Calculated properties

rhombohedral Sc₅Al₃N₈ (space group R3̄m, No. 166); r2SCAN; average volume per atom 10.2 Å3/atom
LiO (space group C2/m), -3.6% uniaxial strain along [010]; SCAN; average volume per atom 8.6 Å3/atom [experiment: unstrained LiO (P63/mmc): volume = 8.47 Å³/atom (diffraction)]
tetragonal InO (space group I4/mmm, No. 139), -1% (001) biaxial strain; PBEsol; average volume per atom 17.9 Å3/atom
tetragonal TaPt₂Ni (space group I4/mmm, No. 139); rev-vdW-DF2; average volume per atom 14.6 Å3/atom